When CoFe3 in Cmmm (-0.8% strain applied along the [100] axis) is calculated with PBEsol, the volume per atom is 10.9 A^3/atom. We ran LDA on Pb3SnTe4 in P4/mmm and found that its volume per atom is 31.7 A^3/atom. We ran PBEsol on CuInPI in I212121 (-3% biaxial strain in the (100) plane) and found that its volume per atom is 25.7 A^3/atom. We ran MACE-MPA-0 (machine-learned potential) on FeSi-type CrSi and found that its volume per atom is 12.5 A^3/atom. In the lab, CrSi (P213) shows a volume of 12.33 Å³/atom (diffraction). We ran revPBE on ilmenite-type LiO3Ta and found that its volume per atom is 12.0 A^3/atom. When LiO3Ta (R3c) is measured, the volume is 10.56 Å³/atom (diffraction). We ran r2SCAN on Cu2LaSb4Y in P4mm (-1.2% strain applied along the [100] axis) and found that its volume per atom is 23.9 A^3/atom. We ran PET-OMat-S (machine-learned potential) on CoGe4Ni2Pd in Pm (-1.5% strain applied along the [100] axis) and found that its volume per atom is 14.2 A^3/atom. We ran r2SCAN on LaRu3Si2 in P6/mmm (remark: doubtful: it relaxed to a cell whose proportions differ from the given one's by over 8%) and found that its volume per atom is 16.7 A^3/atom. As measured, LaRu3Si2 (P63/m) has a volume of 16.55 Å³/atom (diffraction). We ran PBEsol on BiKLaO6Ta in P4mm and found that its volume per atom is 15.6 A^3/atom. When ZrSiTe in P4/nmm is calculated with PBE+D3(BJ), the volume per atom is 20.7 A^3/atom. Measurements on it find a volume of 21.58 Å³/atom (diffraction). We ran Stillinger-Weber (force field) on SeTe3Zn4 in Pmm2 and found that its volume per atom is 26.9 A^3/atom. We ran r2SCAN on O4ScTa in Cmc21 (under 10 GPa pressure) and found that its volume per atom is 11.8 A^3/atom. We ran PBE on O5Sc2Zn2 in P63/mmc (-0.75% (11-20) biaxial strain) and found that its volume per atom is 12.5 A^3/atom. We ran PBEsol on Au3InSn4 in P-3m1 (-0.75% (11-20) biaxial strain) and found that its volume per atom is 24.0 A^3/atom. When Ba2LaNbO6 in Amm2 is calculated with SevenNet-0+D3(BJ) (machine-learned potential), the volume per atom is 17.8 A^3/atom. Experimentally, Ba2LaNbO6 (C2/m) has a volume of 15.61 Å³/atom (300 K, diffraction). We ran PBE on Al3Ru3Ti2 in P-4m2 (-1.6% (100) biaxial strain) and found that its volume per atom is 14.5 A^3/atom.